Calculated properties

Within r2SCAN meta-GGA, D019 YAl3 (space group P63/mmc) (-1.2% biaxial strain in the (0001) plane) is found to have a N(E) within ~0.2 eV of EF of 0.313 states/eV per atom and an average in-plane stress (σxx + σyy)/2 (tensile > 0) of -2.047 GPa. Within DFT (PBE), RuCuAl4 (space group P4/mmm) is found to have a N(E) within ~0.2 eV of EF of 0.358 states/eV per atom. Within r2SCAN meta-GGA, rock-salt LuS is found to have a N(E) within ~0.2 eV of EF of 0.401 states/eV per atom, an average vF of 9.716 10⁵ m/s, a modulus of rigidity (Hill average) of 51.83 GPa, a Young's modulus E in the Hill approximation of 134.8 GPa, a stiffness matrix element C11 of 280.7 GPa and a stiffness matrix element C12 of 28.67 GPa. Within r2SCAN meta-GGA, La3Mn3Al2C2 (space group P-4m2) (under 8 GPa) is found to have a N(E) within ~0.2 eV of EF of 0.493 states/eV per atom, a spin polarization around the Fermi energy of -4.79 % and a maximum local spin moment of 3.644 Bohr magnetons. Within DFT (PBEsol), Fe2CoNi (space group P4/mmm) (biaxially strained by +1% in the (001) plane, cell otherwise fixed) is found to have a N(E) within ~0.2 eV of EF of 1.240 states/eV per atom, a spin polarization around the Fermi energy of -73.02 % and a maximum local spin moment of 2.826 Bohr magnetons. InAlAs2 (space group P4/mmm) was studied in DFT-LDA, where its N(E) within ~0.2 eV of EF equals 0.503 states/eV per atom and its average vF equals 6.729 10⁵ m/s. Within DFT (PBEsol), Pd4GeTi (space group P-6m2) (keeping the Pd4GeSn lattice) is found to have a N(E) within ~0.2 eV of EF of 0.760 states/eV per atom. Cr2SbTe (space group P-6m2) was studied in r2SCAN meta-GGA, where its N(E) within ~0.2 eV of EF equals 0.292 states/eV per atom, its average vF equals 4.549 10⁵ m/s, its spin polarization around the Fermi energy equals 93.21 % and its maximum local spin moment equals 3.668 Bohr magnetons. Within DFT (PBE), WCu (space group R-3m) (-1.5% (0001) biaxial strain) is found to have a N(E) within ~0.2 eV of EF of 0.579 states/eV per atom and an average vF of 6.173 10⁵ m/s. Within DFT (PBEsol), SnSi3 (space group Imm2) (keeping the GeSi3 lattice) (remark: doubtful) is found to have a N(E) within ~0.2 eV of EF of 0.059 states/eV per atom. In experiments on AlFe3 (phase not stated), the ordered moment is 1.46 μB (for Fe, Fe_A site, simple-cubic sublattice, neutron diffraction). L12 AlFe3 (space group Pm-3m) was studied in r2SCAN meta-GGA, where its N(E) within ~0.2 eV of EF equals 0.387 states/eV per atom, its average vF equals 3.645 10⁵ m/s, its spin polarization around the Fermi energy equals -43.33 % and its maximum local spin moment equals 2.535 Bohr magnetons. Within DFT (PBEsol), In2O (space group Pn-3m) is found to have a N(E) within ~0.2 eV of EF of 0.484 states/eV per atom. Within DFT-LDA, RuCoSi4 (space group R-3m) is found to have a N(E) within ~0.2 eV of EF of 0.344 states/eV per atom. Within rVV10, InHgB2C2 (space group P-3m1) is found to have a N(E) within ~0.2 eV of EF of 0.335 states/eV per atom. Within r2SCAN+rVV10, Ge2Ga2Te5 (space group P-3m1) (+2% (0001) biaxial strain) (remark: doubtful) is found to have a N(E) within ~0.2 eV of EF of 0.320 states/eV per atom and a strain-induced change in total energy of 6.146 meV per atom. Within DFT (PBEsol), Pb2Pd3Al (space group R-3m) is found to have a N(E) within ~0.2 eV of EF of 0.550 states/eV per atom. In experiments on CoPt (P4/mmm), the ordered moment is 1.7 μB (for Co, on a powder). Within DFT (PBEsol), L11 CoPt (space group R-3m) is found to have a N(E) within ~0.2 eV of EF of 1.035 states/eV per atom, an average vF of 4.009 10⁵ m/s, a spin polarization around the Fermi energy of -64.12 %, a maximum local spin moment of 1.848 Bohr magnetons and an E − E(CsCl-type) of -133.5 meV per atom. WC-type ZrTe was studied in revPBE (remark: doubtful), where its N(E) within ~0.2 eV of EF equals 0.161 states/eV per atom. Within GFN1-xTB (tight binding), a sheet of ZrTiSe4 (-0.5% biaxial strain in its plane) is found to have a N(E) within ~0.2 eV of EF of 0.586 states/eV per atom, a strain-induced change in total energy of 0.237 meV per atom and a mean normal membrane stress (tension positive) of -0.212 N/m. α-Sn (space group Fd-3m) was studied in PBE+D2, where its N(E) within ~0.2 eV of EF equals 0.052 states/eV per atom. Within r2SCAN meta-GGA, Si5C3Ge2 (space group I-4m2) is found to have a N(E) within ~0.2 eV of EF of 0.168 states/eV per atom. Within DFT (PBE), Ti3CN2 (space group P-3m1) (+1% biaxial strain in the (0001) plane) is found to have a N(E) within ~0.2 eV of EF of 0.400 states/eV per atom, a strain-induced change in total energy of 3.382 meV per atom and an average in-plane stress (σxx + σyy)/2 (tensile > 0) of 5.548 GPa. MnFeCo3Ni3 (space group P-4m2) (+2% (001) biaxial strain) was studied in DFT-LDA, where its N(E) within ~0.2 eV of EF equals 1.234 states/eV per atom, its spin polarization around the Fermi energy equals -4.92 % and its maximum local spin moment equals 2.639 Bohr magnetons. Within r2SCAN meta-GGA, a sheet of Ti2Te3S (-1.5% biaxial strain in its plane) is found to have a N(E) within ~0.2 eV of EF of 0.529 states/eV per atom. ZrTa3Si4 (space group Pmm2) was studied in SCAN, where its N(E) within ~0.2 eV of EF equals 0.391 states/eV per atom. Within DFT-LDA, Ti2SiGe (space group C2/m) is found to have a N(E) within ~0.2 eV of EF of 0.621 states/eV per atom and an average vF of 3.461 10⁵ m/s. Within PBE+D3(BJ), CdSiN2 (space group P-6m2) (on the lattice of HgSiN2) is found to have a N(E) within ~0.2 eV of EF of 0.501 states/eV per atom and an average vF of 3.719 10⁵ m/s. CuZnO2 (space group P3m1) (under 12 GPa) was studied in DFT (PBE), where its N(E) within ~0.2 eV of EF equals 0.575 states/eV per atom and its average vF equals 2.438 10⁵ m/s. Within r2SCAN meta-GGA, Mn2NiHgAl4 (space group Pmmm) is found to have a N(E) within ~0.2 eV of EF of 0.395 states/eV per atom, a spin polarization around the Fermi energy of -14.54 % and a maximum local spin moment of 3.138 Bohr magnetons. L12 Pt3Zn (space group Pm-3m) was studied in revPBE, where its N(E) within ~0.2 eV of EF equals 0.956 states/eV per atom and its average vF equals 3.875 10⁵ m/s. TiVSi4 (space group Amm2) was studied in DFT (PBEsol), where its N(E) within ~0.2 eV of EF equals 0.530 states/eV per atom. In experiments on CrN (Fm-3m), the ordered moment is 2.4 μB (for Cr, in the orthorhombic phase below the Néel point, by neutron diffraction). Within DFT (PBEsol), rock-salt CrN (space group Fm-3m) (remark: not the ground state) is found to have a N(E) within ~0.2 eV of EF of 1.119 states/eV per atom, an average vF of 2.606 10⁵ m/s, a spin polarization around the Fermi energy of 51.69 % and a maximum local spin moment of 1.737 Bohr magnetons.